{"formula": "hexagonal Ag₂Ga", "sg": "P6̄2m", "xc": "LDA", "average DOS within approximately ±0.4 eV of the Fermi level [states/eV per atom]": 0.285}
{"formula": "orthorhombic IrCoCu₂Al₄", "sg": "Cmm2", "case": "neutral Ir on the Cu site, 32-atom supercell, referenced to the pure elements", "xc": "LDA", "remark": "doubtful: it includes the strain energy of another functional's geometry", "defect formation energy [eV]": -0.60}
{"formula": "cubic Cd₂SnO₄", "case": "neutral Sn vacancy defect, 28-atom supercell, referenced to the pure elements", "xc": "MACE-MPA-0+D3(BJ) (machine-learned potential)", "defect formation energy [eV]": 9.68}
{"formula": "NaS2", "sg": "I-42d", "case": "(110) surface, 10.3 Å film", "xc": "HSE06@PBE", "electron affinity [eV]": 3.22}
{"formula": "(110) tetragonal ordered Sn₀.₂₅Si₀.₂₅Ge₀.₅ surface", "sg": "I4̄2d", "case": "slab thickness 8.4 Å, H-passivated", "xc": "PET-OMat-S (machine-learned potential)", "E_surf with the bulk solid and H₂ molecules as reference states [J m-2]": 0.252}
{"formula": "rhombohedral MgTiO₃", "sg": "R32", "xc": "SevenNet-0 (machine-learned potential)", "formation energy from the elements [eV atom⁻¹]": -2.96, "experimental value": "MgTiO3 (R-3): formation enthalpy = -1570 kJ/mol (298 K, Kubaschewski's thermochemical tables)"}
{"formula": "InS", "sg": "P63/mmc", "case": "sheet, 1 layer", "xc": "PET-OMat-S+D3(BJ) (machine-learned potential)", "formation energy from the elements [eV atom⁻¹]": -0.54}
{"formula": "(001) monoclinic InScO₃ surface", "sg": "C2/m", "case": "13.1 Å thin film", "xc": "PBE", "electron affinity [eV]": 3.94}
{"formula": "TaCrC2", "sg": "P-6m2", "case": "(11-20) surface, 7.2 Å film", "xc": "PBE", "remark": "doubtful", "average nearest-neighbor distance [Å]": 2.010, "z_max − z_min of the slab's atomic positions [Å]": 5.948, "minimum interatomic distance [Å]": 1.976}
{"formula": "AlAs", "case": "thin film exposing the (110) face, approximately 10 Å thick, with P on the outermost As sites", "xc": "AM05", "calculated bandgap [eV]": 0.79}
{"formula": "Ag3As", "sg": "P63/mmc", "case": "neutral Ag interstitial, 24-atom cell, Ag-rich", "xc": "PET-OMAD-S (machine-learned potential)", "defect formation energy [eV]": 1.46}
{"formula": "(112̄0) trigonal Si₂CGe surface", "sg": "P3m1", "case": "6.8 Å thin film", "xc": "PBE", "remark": "doubtful: the gap is so narrow that the bands may be crossed or inverted", "calculated smallest valence-to-conduction band gap at the same k-point [eV]": 0.530}
{"formula": "(100) orthorhombic Mn₂RuPtP₂ surface", "sg": "Pmn2₁", "case": "3.6 Å thin film", "xc": "r2SCAN", "net magnetic moment μ [μB/atom]": 1.36}
{"formula": "monoclinic ordered Si₀.₅Sn₀.₁₂₅Ge₀.₃₇₅", "sg": "P2₁/m", "xc": "PBEsol", "ΔE_mix vs. R3̄m SiSn and R3̄m SiGe [meV/atom]": 17.39}
{"formula": "orthorhombic MoN", "sg": "Amm2", "case": "-3% biaxial strain in the (101̄0) plane", "xc": "PBE", "average DOS within approximately ±0.4 eV of the Fermi level [states/eV per atom]": 0.539}
{"formula": "(110) cubic GaN surface", "case": "9.5 Å thin film", "xc": "PBEsol+D3(BJ)", "ionisation energy [eV]": 5.87, "experimental value": "GaN (P63mc): ionisation energy = 7.5 eV (p-type; sum of electron affinity and band gap)"}
{"formula": "α-LiGaO2", "sg": "R-3m", "case": "N substituting for O, 1 in 14", "xc": "WC", "remark": "doubtful: it includes the strain energy of another functional's geometry", "substitution energy [eV]": 5.12}
{"formula": "In3GaO6", "sg": "R3", "case": "Sn substituting for In (site 3 of 3), 1 in 12", "xc": "PBE", "substitution energy [eV]": 0.39}
{"formula": "monoclinic ordered Hf₀.₅TiZr₁.₅N₂", "sg": "Cm", "xc": "LAK", "remark": "doubtful: it includes the strain energy of another functional's geometry", "formation energy from the elements [eV atom⁻¹]": -1.37}
{"formula": "trigonal ordered In₀.₅Al₀.₅P₀.₅Sb₀.₅", "sg": "P3m1", "xc": "PBE", "volume [Å³/atom]": 28.0}
{"formula": "(010) monoclinic ordered In₀.₂₅Ga₀.₇₅N surface", "sg": "Cm", "case": "6.5 Å thin film", "xc": "PBEsol", "γ_surf [J m-2]": 1.60}
{"formula": "(001) scheelite-type YAsO₄ surface", "sg": "I4₁/a", "case": "8.4 Å thin film", "xc": "HSE06@PBE", "electron affinity [eV]": 2.89}
{"formula": "trigonal In₂AlP₂Sb", "sg": "P3̄m1", "xc": "PET-MAD-S 1.6 (machine-learned potential)", "remark": "without LO-TO splitting", "highest optical phonon frequency at Γ [cm-1]": 272}
{"formula": "Cd₂As₂O₇", "case": "thin film exposing the (110) face, approximately 11 Å thick, with S on the outermost O sites", "xc": "PBEsol", "electron affinity [eV]": 4.96}